Simulation summary

[HSE] FeCo₂AlC [P4/mmm, no. 123] (remark: doubtful: the run may have ended in a false, metastable or unconverged electronic or spin state): density of states within about 0.2 eV of the Fermi level = 0.200 states/eV per atom, spin polarisation near the Fermi level = 0.24 %, largest spin moment on one atom = 2.524 μB
[optPBE-vdW] Al₄AsTe₃ [I4/mmm, no. 139]: density of states within about 0.2 eV of the Fermi level = 0.328 states/eV per atom
[GGA-PBEsol] infinite-layer LaNiO₂, -3% biaxial strain in the (100) plane (remark: without LO-TO splitting): top optical phonon = 650 cm-1
[HSE] Al2Se3 [I41md]: volume = 28 Å³/atom; vs measured: Al2Se3 (Cc): volume = 24.63 Å³/atom (diffraction)
[PBEsol on HSE06 bands with spin–orbit coupling] Zn₂OS [I4̄2d, no. 122], -3.6% biaxial strain in the (100) plane: electron mobility at 300 K (mean over directions) = 395.7 cm²/(V s), electron mobility at 300 K (in the strained plane, on average) = 398.5 cm²/(V s), electron mobility at 300 K (normal to the strained plane) = 390.1 cm²/(V s), hole mobility at 300 K (mean over directions) = 23.43 cm²/(V s), hole mobility at 300 K (in the strained plane, on average) = 28.79 cm²/(V s), hole mobility at 300 K (normal to the strained plane) = 12.70 cm²/(V s)
[r²SCAN] Zr₂Ti₂PbSn [I4mm, no. 107]: density of states within about 0.2 eV of the Fermi level = 1.066 states/eV per atom
[r²SCAN] orthorhombic MgSiN₂, +2.4% uniaxial strain along [100] (remark: without LO-TO splitting): top optical phonon = 964 cm-1; vs measured: unstrained MgSiN2 (wurtzite-derived orthorhombic, Pna21): highest zone-centre phonon = 1026 cm⁻¹ (powder, Raman)
[PET-OMAD-S+D3(BJ) (machine-learned potential)] Al3PSb2 [I-4m2], +0.5% biaxial strain in the (110) plane: volume = 25 Å³/atom
[r²SCAN] Sc₅InAlN₇ [R3m, no. 160]: hole mass (harmonic mean over directions) = 0.622 m_e
[r²SCAN] SrZn2O3 [Immm], -3% biaxial strain in the (001) plane: volume = 12 Å³/atom
[LDA] MgPtPdSn [Pmmm, no. 47]: volume = 16 Å³/atom
[HSE] HgCdSTe [P3m1, no. 156]: calculated band gap = 0.4 eV